{"compound": "KCuSc2S4", "space_group": "Cmcm", "method": "r²SCAN+rVV10", "average volume per atom [Å³ per atom]": 20}
{"compound": "triclinic V2CrAl2O11", "space_group": "P1", "method": "r²SCAN", "average volume per atom [Å³ per atom]": 14}
{"compound": "rhombohedral TiNa2TeO6", "space_group": "R3", "method": "r²SCAN", "average volume per atom [Å³ per atom]": 12}
{"compound": "monoclinic Mn2CuF6", "space_group": "P21/c", "method": "r²SCAN+U", "average volume per atom [Å³ per atom]": 13}
{"compound": "hexagonal SnCdNa2", "space_group": "P63/mmc", "method": "r²SCAN", "average volume per atom [Å³ per atom]": 27, "experiment": "volume 27.25 Å³/atom (diffraction)"}
{"compound": "FrCs2Cd3As3", "space_group": "P-62m", "method": "HSEsol", "average volume per atom [Å³ per atom]": 34}
{"compound": "rhombohedral Ag3Na2KAs2", "space_group": "R-3m", "method": "r²SCAN", "average volume per atom [Å³ per atom]": 24}
{"compound": "orthorhombic HfYO2N", "space_group": "Pna21", "method": "r²SCAN", "average volume per atom [Å³ per atom]": 13}
{"compound": "triclinic CrThP2O8", "space_group": "P-1", "method": "r²SCAN+U", "average volume per atom [Å³ per atom]": 12}
{"compound": "orthorhombic InAg3Tl2Te4", "space_group": "Pmn21", "method": "GGA-PBEsol", "average volume per atom [Å³ per atom]": 29}
{"compound": "monoclinic PaLu2S4", "space_group": "P2/m", "system": "ISPIN = 1", "method": "r²SCAN", "average volume per atom [Å³ per atom]": 23}
{"compound": "TiMnIr2", "space_group": "Fm-3m", "method": "r²SCAN", "average volume per atom [Å³ per atom]": 14}
{"compound": "CsAu", "space_group": "P63/mmc", "method": "r²SCAN", "average volume per atom [Å³ per atom]": 40, "experiment": "CsAu (Pm-3m): volume 38.71 Å³/atom (diffraction)"}
{"compound": "trigonal CdPb2F6", "space_group": "P-3m1", "method": "HSE", "average volume per atom [Å³ per atom]": 16}
{"compound": "CsYZnTe3", "space_group": "Cmcm", "method": "r²SCAN+rVV10", "average volume per atom [Å³ per atom]": 36, "experiment": "volume 35.46 Å³/atom (153 K, diffraction)"}
{"compound": "trigonal Li2FeS2O8", "space_group": "P-3", "method": "r²SCAN+U", "average volume per atom [Å³ per atom]": 12}